Ba2BiTaO6 (space group R-3, No. 148) by revM11 => strong-absorption onset (α = 10 μm⁻¹) 9.007 eV, R(589 nm) 8.914 %, index of refraction at 589 nm 1.851, Im(ñ) at 589 nm 0.000, index of refraction at 193 nm 2.020, Im(ñ) at 193 nm 0.000
indium monosulfide (space group Pnnm, No. 58) by PBEsol (remark: doubtful: it relaxed to a cell whose proportions differ from the given one's by over 8%) => strong-absorption onset (α = 10 μm⁻¹) 1.773 eV, R(589 nm) 36.31 %, index of refraction at 589 nm 3.933, Im(ñ) at 589 nm 0.604, index of refraction at 193 nm 1.756, Im(ñ) at 193 nm 2.204
TeO3 (space group P6322) by r²SCAN50 => strong-absorption onset (α = 10 μm⁻¹) 5.444 eV, R(589 nm) 9.323 %, index of refraction at 589 nm 1.879, Im(ñ) at 589 nm 0.000, index of refraction at 193 nm 2.070, Im(ñ) at 193 nm 0.213
silver aluminum selenide (space group P-4m2, No. 115), (001)-plane biaxial strain: +3% by PBEsol => strong-absorption onset (α = 10 μm⁻¹) 2.261 eV, R(589 nm) 25.13 %, index of refraction at 589 nm 2.942, Im(ñ) at 589 nm 0.423, index of refraction at 193 nm 2.103, Im(ñ) at 193 nm 2.088 [lab value: unstrained AgAlSe2 (chalcopyrite, I-42d): refractive index 2.47]
rocksalt tin telluride, uniaxially strained by +0.5% along [111] by HSE06 => strong-absorption onset (α = 10 μm⁻¹) 0.860 eV, R(589 nm) 76.46 %, index of refraction at 589 nm 3.887, Im(ñ) at 589 nm 6.494, index of refraction at 193 nm 1.469, Im(ñ) at 193 nm 1.414 [lab value: unstrained SnTe (rock salt, Fm-3m): refractive index 6.5 (300 K)]
CsKI2O6 (space group Pm) by HSE06 => strong-absorption onset (α = 10 μm⁻¹) 4.814 eV, R(589 nm) 8.221 %, index of refraction at 589 nm 1.804, Im(ñ) at 589 nm 0.000, index of refraction at 193 nm 1.960, Im(ñ) at 193 nm 0.635
Ca2VO4 (space group I-42d), spins ferromagnetic by r2SCAN => strong-absorption onset (α = 10 μm⁻¹) 4.339 eV, R(589 nm) 10.57 %, index of refraction at 589 nm 1.958, Im(ñ) at 589 nm 0.090, index of refraction at 193 nm 1.933, Im(ñ) at 193 nm 0.981
ordered Li4Sn0.5Ge0.5O4 (space group Amm2, No. 38), [010], [001] shear strain component = +3% by r2SCAN => strong-absorption onset (α = 10 μm⁻¹) 4.601 eV, R(589 nm) 7.716 %, index of refraction at 589 nm 1.769, Im(ñ) at 589 nm 0.000, index of refraction at 193 nm 1.903, Im(ñ) at 193 nm 0.317
Cd3Ga3Si2SbO14 (space group P321, No. 150) by PBEsol => strong-absorption onset (α = 10 μm⁻¹) 3.771 eV, R(589 nm) 12.18 %, index of refraction at 589 nm 2.072, Im(ñ) at 589 nm 0.001, index of refraction at 193 nm 2.189, Im(ñ) at 193 nm 0.498
ordered MgTiIrIn0.5Al0.5 (space group P-4m2, No. 115) by PBEsol => strong-absorption onset (α = 10 μm⁻¹) 1.362 eV, R(589 nm) 61.60 %, index of refraction at 589 nm 4.760, Im(ñ) at 589 nm 4.051, index of refraction at 193 nm 1.795, Im(ñ) at 193 nm 2.405
matlockite-type bismuth oxybromide, (001)-plane biaxial strain: -3% by r²SCAN+D3(BJ) => strong-absorption onset (α = 10 μm⁻¹) 4.021 eV, R(589 nm) 19.97 %, index of refraction at 589 nm 2.616, Im(ñ) at 589 nm 0.000, index of refraction at 193 nm 2.214, Im(ñ) at 193 nm 2.222 [lab value: BiOBr (layered BiOBr, P4/nmm): refractive index 2.2 (nanostructure, at 1550 nm, in the basal plane, spectral ellipsometry)]
Mg3Nb2O8 (space group C2/m, No. 12), uniaxially strained by -3% along [100] by DD-RSH-CAM => strong-absorption onset (α = 10 μm⁻¹) 8.023 eV, R(589 nm) 8.341 %, index of refraction at 589 nm 1.812, Im(ñ) at 589 nm 0.000, index of refraction at 193 nm 2.067, Im(ñ) at 193 nm 0.000
K2PbSnGeSe4 (space group Cm, No. 8) by mBEEF => strong-absorption onset (α = 10 μm⁻¹) 1.651 eV, R(589 nm) 29.93 %, index of refraction at 589 nm 3.252, Im(ñ) at 589 nm 0.698, index of refraction at 193 nm 1.013, Im(ñ) at 193 nm 1.648
ordered Ga0.6Al0.4P0.8Sb0.2 (space group R3m, No. 160) by HSE06 => strong-absorption onset (α = 10 μm⁻¹) 2.967 eV, R(589 nm) 28.70 %, index of refraction at 589 nm 3.307, Im(ñ) at 589 nm 0.021, index of refraction at 193 nm 1.780, Im(ñ) at 193 nm 2.939
tetragonal silver indium selenide, uniaxial strain ∥ [001]: +2.4%, transverse dimensions constant by B1WC => strong-absorption onset (α = 10 μm⁻¹) 2.164 eV, R(589 nm) 24.75 %, index of refraction at 589 nm 2.906, Im(ñ) at 589 nm 0.435, index of refraction at 193 nm 2.377, Im(ñ) at 193 nm 1.518 [lab value: unstrained AgInSe2 (chalcopyrite, I-42d): refractive index 2.62 (at 10600 nm)]
MoSbF6 (space group R-3), on the lattice of MoBiF6 by r²SCAN50 => strong-absorption onset (α = 10 μm⁻¹) 7.878 eV, R(589 nm) 4.187 %, index of refraction at 589 nm 1.515, Im(ñ) at 589 nm 0.000, index of refraction at 193 nm 1.642, Im(ñ) at 193 nm 0.000
Ca3CdS4 (space group Pmmm, No. 47) by HSE06 => strong-absorption onset (α = 10 μm⁻¹) 4.253 eV, R(589 nm) 15.86 %, index of refraction at 589 nm 2.324, Im(ñ) at 589 nm 0.000, index of refraction at 193 nm 2.683, Im(ñ) at 193 nm 1.405
CaZrPb2O6 (space group F-43m) by r2SCAN => strong-absorption onset (α = 10 μm⁻¹) 3.969 eV, R(589 nm) 16.91 %, index of refraction at 589 nm 2.397, Im(ñ) at 589 nm 0.000, index of refraction at 193 nm 2.196, Im(ñ) at 193 nm 1.386
ordered Mg0.5Hg0.25Zn0.25Te (space group P3m1, No. 156) by PBEsol => strong-absorption onset (α = 10 μm⁻¹) 2.233 eV, R(589 nm) 28.86 %, index of refraction at 589 nm 3.273, Im(ñ) at 589 nm 0.381, index of refraction at 193 nm 1.345, Im(ñ) at 193 nm 2.232
ordered Si1.5Ge0.5C3 (space group Cm, No. 8), uniaxially strained by -1.2% along [100] by PBEsol => strong-absorption onset (α = 10 μm⁻¹) 3.338 eV, R(589 nm) 26.30 %, index of refraction at 589 nm 3.105, Im(ñ) at 589 nm 0.032, index of refraction at 193 nm 3.578, Im(ñ) at 193 nm 2.092
CS2 (space group Cmce), at 1 GPa by r²SCAN+D3(BJ) => strong-absorption onset (α = 10 μm⁻¹) 3.193 eV, R(589 nm) 19.47 %, index of refraction at 589 nm 2.579, Im(ñ) at 589 nm 0.000, index of refraction at 193 nm 1.232, Im(ñ) at 193 nm 0.102
ordered MgSe0.5S0.5 (space group Pmc2_1, No. 26) by DSH => strong-absorption onset (α = 10 μm⁻¹) 5.884 eV, R(589 nm) 11.11 %, index of refraction at 589 nm 2.000, Im(ñ) at 589 nm 0.000, index of refraction at 193 nm 3.130, Im(ñ) at 193 nm 0.477
Mg2PbZnTe4 (space group Pm, No. 6) by HSE06 => strong-absorption onset (α = 10 μm⁻¹) 2.501 eV, R(589 nm) 27.73 %, index of refraction at 589 nm 3.225, Im(ñ) at 589 nm 0.015, index of refraction at 193 nm 1.713, Im(ñ) at 193 nm 2.157
K2PdBr3Cl (space group Amm2, No. 38) by r2SCAN => strong-absorption onset (α = 10 μm⁻¹) 3.084 eV, R(589 nm) 11.56 %, index of refraction at 589 nm 2.030, Im(ñ) at 589 nm 0.012, index of refraction at 193 nm 1.677, Im(ñ) at 193 nm 0.271